First-principles data

## NaCl-type silver(I) chloride, at 6 GPa
GGA-PBEsol results
single-crystal elastic constant C44: 0.46 GPa
νH: 0.459
observed: AgCl (NaCl type, Fm-3m) at ambient pressure: C44 6.24 GPa (single crystal, 300 K, adiabatic); AgCl (rock salt, Fm-3m) at ambient pressure: Poisson's ratio 0.413 (300 K, Hill average of single-crystal constants, ultrasonic pulse)

## CaCAs2 (No. 166)
PET-OMat-S (machine-learned potential) results
single-crystal elastic constant C44: 2.53 GPa
νH: 0.416
speed of sound (longitudinal, polycrystalline): 3.474 km/s
transverse elastic wave velocity in the polycrystal: 1.318 km/s
Debye temperature (elastic): 141.8 K

## L12 Ir3Zr (No. 221)
GGA-PBEsol results
single-crystal elastic constant C44: 220.9 GPa
Drude plasma energy ħω_p averaged over directions: 6.248 eV
ρ × λ (directional average): 7.709 10⁻¹⁶ Ω m²
νH: 0.264
speed of sound (longitudinal, polycrystalline): 5.346 km/s
transverse elastic wave velocity in the polycrystal: 3.027 km/s

## delta′-niobium mononitride (No. 194)
PET-OMAD-S (machine-learned potential) results
single-crystal elastic constant C44: 187.5 GPa
νH: 0.256
speed of sound (longitudinal, polycrystalline): 7.846 km/s
transverse elastic wave velocity in the polycrystal: 4.494 km/s
Debye temperature (elastic): 679.9 K
observed: NbN (hexagonal epsilon-NbN, P63/mmc): Poisson's ratio 0.272 (ceramic, 300 K, ultrasonic interferometry), longitudinal speed of sound 8.77 km/s (ceramic, 300 K, ultrasonic interferometry), transverse speed of sound 4.91 km/s (ceramic, 300 K, ultrasonic interferometry); NbN (phase not stated): Debye temperature 309 K

## L12 InPt3 (No. 221)
WC results
single-crystal elastic constant C44: 90.47 GPa
νH: 0.353
speed of sound (longitudinal, polycrystalline): 4.161 km/s
transverse elastic wave velocity in the polycrystal: 1.981 km/s
Debye temperature (elastic): 262.7 K
observed: Debye temperature 272 K (Cu3Au type, calorimetric, extrapolated to 0 K)

## hcp zinc metal
MACE-MPA-0 (machine-learned potential) results
single-crystal elastic constant C44: 17.60 GPa
νH: 0.322
speed of sound (longitudinal, polycrystalline): 3.441 km/s
transverse elastic wave velocity in the polycrystal: 1.764 km/s
Debye temperature (elastic): 237.6 K
observed: C44 40 GPa (hexagonal, single crystal, 298 K), Poisson's ratio 0.25 (rolled), longitudinal speed of sound 4.21 km/s (298 K), transverse speed of sound 2.44 km/s (298 K), Debye temperature 240 K (average value)

## ordered InP0.5Sb0.5 (No. 166)
PET-OMat-S (machine-learned potential) results
single-crystal elastic constant C44: 22.89 GPa
νH: 0.335
speed of sound (longitudinal, polycrystalline): 3.441 km/s
transverse elastic wave velocity in the polycrystal: 1.716 km/s
Debye temperature (elastic): 195.7 K

## ordered Sc0.75Al0.25N (No. 139)
PET-OMAD-S (machine-learned potential) results
single-crystal elastic constant C44: 174.3 GPa
νH: 0.197
speed of sound (longitudinal, polycrystalline): 10.03 km/s
transverse elastic wave velocity in the polycrystal: 6.161 km/s
Debye temperature (elastic): 923.7 K

## Al2CaSi2 (No. 164)
PET-OMAD-S (machine-learned potential) results
single-crystal elastic constant C44: 35.67 GPa
νH: 0.250
speed of sound (longitudinal, polycrystalline): 6.619 km/s
transverse elastic wave velocity in the polycrystal: 3.819 km/s
Debye temperature (elastic): 460.4 K
observed: Debye temperature 390 K (Al2CaSi2 type, calorimetric, relaxation calorimetry)

## AlB2N2P (No. 156), (0001) plane strained biaxially by -2%
GGA-PBEsol results
single-crystal elastic constant C44: 61.51 GPa
strain energy Es: 10.94 meV/atom
direction-averaged in-plane stress σip (positive for tension): -9.408 GPa
νH: 0.303
speed of sound (longitudinal, polycrystalline): 10.48 km/s
transverse elastic wave velocity in the polycrystal: 5.569 km/s

## rhombohedral sodium azide
GGA-PBEsol results
single-crystal elastic constant C44: -0.55 GPa

## B2AlP2Sb (No. 119)
PET-OMAD-S (machine-learned potential) results
single-crystal elastic constant C44: 81.01 GPa
νH: 0.245
HV (empirical estimate): 9.910 GPa
speed of sound (longitudinal, polycrystalline): 7.026 km/s
transverse elastic wave velocity in the polycrystal: 4.080 km/s
Debye temperature (elastic): 531.5 K